formula; space group; system; theory; remark; result; experiment
GaAlAsSb; R3m, No. 160; -; DFT (PBEsol); without LO-TO splitting; highest zone-center phonon frequency 350 cm-1; -
Cd4Se3Te; P3m1; +1.5% uniaxial strain along [0001]; DFT (PBEsol); -; lowest optical phonon at the zone centre (negative if imaginary) 24.73 cm⁻¹; -
Zr2CB; P4/mmm; -; DFT (PBEsol); -; bulk modulus 200 GPa; -
Co3Au3Sn2; Amm2, No. 38; -; PET-OMat-S (machine-learned potential); doubtful: it relaxed to a cell whose proportions differ from the given one's by over 8%; volume 17.4 Å³/atom; -
Ag3V2SbO6; C2/m, No. 12; -; PBE+U; -; "lattice constant a 5.320 Å; lattice constant b 9.206 Å; lattice constant c 7.489 Å; β of the conventional cell 103.6 °"; -
PtNiSTe; R3m, No. 160; -; r2SCAN+rVV10; doubtful: it includes the strain energy of another functional's geometry; formation energy -0.17 eV/atom; -
InGa3Te2Se2; P3m1, No. 156; at 1 GPa; DFT-LDA; doubtful: the gap is so narrow that the bands may be crossed or inverted; calculated smallest direct gap 0.067 eV; -
Mo2TaN3; P-3m1, No. 164; at 1.5 GPa; RPBE; -; density of states within about 0.2 eV of the Fermi level 0.553 states/eV per atom; -
KNaF2; R-3m, No. 166; -; DFT (PBE); without LO-TO splitting; highest zone-center phonon frequency 274 cm-1; -
Na3Cl2Br; P-6m2, No. 187; -; PW91; -; bulk modulus 24 GPa; -
Sn3Si2GeS12; P1, No. 1; -; SevenNet-0 (machine-learned potential); -; volume 25.8 Å³/atom; -
arsenic trioxide (As2O3); P-3m1, No. 164; -; PBE+D3(BJ)-ATM; -; volume 11.7 Å³/atom; As2O3 (P21/c): volume = 16.34 Å³/atom (298 K, diffraction)